Simulation summary

S1 Se1 Te2 Zn4 (P-42m); GGA-PBEsol; lattice parameter a 5.795 angstrom; cell parameter along the c axis 5.765 angstrom; ρ 5.384 g cm⁻³; mean nearest-neighbour distance 2.441 angstrom
Al3 La2 O9 Sc1 (Cmmm); MACE-MPA-0 (machine-learned potential); heat of formation -3.30 eV atom⁻¹
Li1 Sb1 Te2 (R-3m), -3% (0001) biaxial strain; PET-OMAD-S (machine-learned potential); ΔE vs. the undeformed cell 10.14 meV per atom; average in-plane stress (σxx + σyy)/2 (tensile > 0) -1.938 GPa
Co1 Fe1 Ni2 Si8 (Cm); SevenNet-0 (machine-learned potential); isotropic shear modulus μ (Hill approximation) 18.17 GPa; isotropic Young's modulus in the Voigt–Reuss–Hill (VRH) scheme 52.31 GPa
S2 Se1 Sn4 Te1 (Pm); rVV10 (remark: doubtful: the k-points may have missed a band edge, or a crossing of bands); CBM effective mass 0.34 m₀
Re1 Se8 W3 (P-6m2), uniaxial strain ∥ [11-20]: -0.8%; DFT-LDA; computed energy gap 0.00 eV
Ga4 Mg1 O8 Zn1 (F-43m); HSE06@PBE; computed Eg (direct) 4.733 eV; vs lab value: Zn0.5Mg0.5Ga2O4 (alloy, spinel, Fd-3m): band gap 4.75 eV (single crystal)
O3 Rb3 V1 (P21/c); PBE+U; V/N 21.7 Å³/atom
CuPt-ordered In2PAs (R3m); GGA-PBEsol; V/N 26.8 Å³/atom
S1 Se7 Ti4, 2D form, cell parameters taken from Sn4SSe7; r²SCAN; computed energy gap 0.69 eV
C1 N3 Nb3 Ta1 (R3m); MS2; density of states N(E) averaged over approximately EF ± 0.2 eV 0.406 states/eV per atom
In3AlAs4 (Amm2); PET-MAD-S 1.6 (machine-learned potential); V/N 26.9 Å³/atom
B1 P2 Sc1 (P-3m1), at p = 2.5 GPa; MACE-MPA-0 (machine-learned potential); V/N 14.8 Å³/atom
Al2 Bi1 La1 O6 (Imm2); GGA-PBEsol; heat of formation -2.83 eV atom⁻¹
perovskite SrTaNO2, +1.5% (100) biaxial strain; r²SCAN; CBM effective mass 0.48 m₀
SnZnO2 (C2/m); rev-vdW-DF2; V/N 15.4 Å³/atom
Hf5 N6 Zr1 (P-62m); GGA-PBEsol; density of states N(E) averaged over approximately EF ± 0.4 eV 0.262 states/eV per atom
O6 Sr2 Te1 Zn1 (C2/m); GGA-PBEsol; computed Eg (direct) 1.768 eV; vs lab value: band gap 4.14 eV (powder, 298 K, diffuse reflectance)
Ba1 H1 Si1 Y1 (P-6m2); PET-OMat-S (machine-learned potential); bulk modulus 42 GPa
InGaAlN3 (Cm); PET-OMAD-S+D3(BJ) (machine-learned potential); bulk modulus 174 GPa
Hf2ZrTiSi4 (Pm), +0.75% shear strain between [010] and [001]; GGA-PBE; density of states N(E) averaged over approximately EF ± 0.2 eV 0.253 states/eV per atom
VGaP (P-62m); GGA-PBE; density of states N(E) averaged over approximately EF ± 0.2 eV 0.716 states/eV per atom
Cl1 Cr2 P1 (P4mm); DFT-LDA (remark: doubtful: the cell isn't fully relaxed); density of states N(E) averaged over approximately EF ± 0.4 eV 0.789 states/eV per atom; maximum site-projected spin moment 0.443 μ_B
Al2 Mg1 O6 Sn1 (R32); MACE-MPA-0+D3(BJ) (machine-learned potential); lowest ω_opt(Γ) (< 0 if imaginary) -222.3 1/cm
Co11 Pd3 (P3m1), -2.4% (0001) biaxial strain; GGA-PBEsol; V/N 11.1 Å³/atom
Ag4 Al1 Ga1 La2 (R-3m), cell parameters taken from La2Ag4PbGa; GGA-PBEsol; density of states N(E) averaged over approximately EF ± 0.2 eV 0.423 states/eV per atom
In1 O3 Sc1 (Pm-3m), cell parameters taken from InAlO3; GGA-PBEsol; density of states N(E) averaged over approximately EF ± 0.2 eV 0.324 states/eV per atom
Co2 Hf3 Si3 (Cmcm), +2% (001) biaxial strain; DFT-LDA; density of states N(E) averaged over approximately EF ± 0.4 eV 0.729 states/eV per atom
divanadium nitride (I41/amd); DFT-LDA; ρ 6.295 g cm⁻³; mean nearest-neighbour distance 1.915 angstrom; lattice parameter a 3.938 angstrom; cell parameter along the c axis 7.885 angstrom; ⟨dNN⟩ (V site, 3-fold coordination) 1.952 angstrom; vs lab value: V2N (P-31m): density 5.99 g/cm³
orthorhombic zinc germanium nitride (Pna21), -1.5% (100) biaxial strain; GGA-PBE; ΔE vs. the undeformed cell 6.202 meV per atom; average in-plane stress (σxx + σyy)/2 (tensile > 0) -5.309 GPa
PbSeO3, sheet; WC; CBM effective mass 0.49 m₀
GaAl3N4 (Cc); GGA-PBEsol; V/N 10.7 Å³/atom